First-principles data

Task: estimate the SevenNet-l3i5 (machine-learned potential) result for orthorhombic NiCo₂TiSi₂ (space group Pmn2₁).
Answer: mean atomic volume 12.0 Å^3/atom

Q: What does DFT (PBEsol) give for cubic CaAsO₃ (space group Fm-3m)?
A: The formation enthalpy is -1.88 eV/atom.

Task: estimate the DFT (PBE) result for orthorhombic NbSiC₂ (space group Ima2).
Answer: DOS near E_F (about ±0.4 eV) 0.429 states/eV per atom and energy relative to the ordered R3m structure 47.87 meV/atom

Task: estimate the DFT (PBEsol) result for ZrPCl (space group P-4m2).
Answer: lattice parameter a 4.436 angstrom, unit cell dimension c 6.348 angstrom, calculated density 4.191 g/cm^3, ⟨d_NN⟩ 2.610 angstrom, shortest Cl–neighbor distance in the first coordination shell 2.594 angstrom and maximum first-shell bond length around chlorine 3.233 angstrom

Q: What does DFT (PBE) give for orthorhombic Ir₂RuWO₈ (space group Cmmm) ((010) plane strained biaxially by +1%, remaining dimensions unchanged) (remark: doubtful)?
A: The E_strained − E_unstrained is 4.335 meV/atom.

Q: What does PET-MAD-S 1.6 (machine-learned potential) give for rhombohedral Al₅Y₂N₇ (space group R-3m)?
A: The polycrystalline shear modulus in the Voigt-Reuss-Hill approximation is 141.1 GPa, the Young's modulus (Voigt–Reuss–Hill average) is 347.2 GPa, the stiffness matrix element C11 is 419.7 GPa, the stiffness matrix element C12 is 148.8 GPa, the stiffness matrix element C13 is 65.84 GPa and the stiffness matrix element C33 is 530.7 GPa.

Q: What does DFT (PBE) give for hexagonal Mn₁₀Ge₃Si₃ (space group P-62m)?
A: The net spin moment is 1.56 μ_B/atom.

Task: estimate the WC result for tetragonal Ti₂SrPbO₆ (space group P4mm) (+3% [110] uniaxial strain).
Answer: E_strained − E_unstrained 8.567 meV/atom and uniaxial stress (tension positive) 7.587 GPa

Task: estimate the r2SCAN meta-GGA result for cubic Ga₄PN₃ (space group P-43m) (remark: without LO-TO splitting).
Answer: highest-frequency Γ mode without LO–TO splitting 566 cm^-1

Q: What does LAK give for orthorhombic MnS (space group Cmc2₁)?
A: The net spin moment is 0.00 μ_B/atom.

Task: estimate the PET-OMAD-S (machine-learned potential) result for orthorhombic CuLiB₂C₂ (space group Imm2).
Answer: polycrystalline shear modulus in the Voigt-Reuss-Hill approximation 79.05 GPa, Young's modulus (Voigt–Reuss–Hill average) 204.0 GPa, Hill-averaged Poisson ratio 0.290, longitudinal acoustic velocity (polycrystalline average) 8.212 km/s, speed of sound (shear waves, polycrystal) 4.465 km/s and Debye temperature (elastic) 738.3 K

Task: estimate the EAM (force field) result for tetragonal Ni₄PtPd₂Fe (space group P4mm).
Answer: min. optical phonon freq. at Γ (imag. as negative) 105.9 cm^-1

Task: estimate the DFT (PBEsol) result for wurtzite SiC.
Answer: mean atomic volume 10.4 Å^3/atom
When it is measured, the volume is 10.34 Å³/atom (diffraction).

Q: What does DFT (PBEsol) give for monoclinic H₂CdGeO₄ (space group Pm) ((001) plane strained biaxially by -3%, remaining dimensions unchanged)?
A: The hole effective mass m_h* harmonically averaged over directions is 1.481 mₑ, the E_strained − E_unstrained is 18.58 meV/atom and the average of the two in-plane principal stresses (tension taken as positive) is -11.46 GPa.

Q: What does r2SCAN meta-GGA give for a sheet of GaTe (remark: without LO-TO splitting)?
A: The highest-frequency Γ mode without LO–TO splitting is 290 cm^-1.

Q: What does PBE+D3(BJ) give for a nanosheet of Pt₂SSe₃?
A: The lattice parameter a is 3.685 angstrom, the unit cell dimension b is 6.379 angstrom, the ⟨d_NN⟩ is 2.460 angstrom and the geometric thickness (center to center of the outermost atoms) is 7.590 angstrom.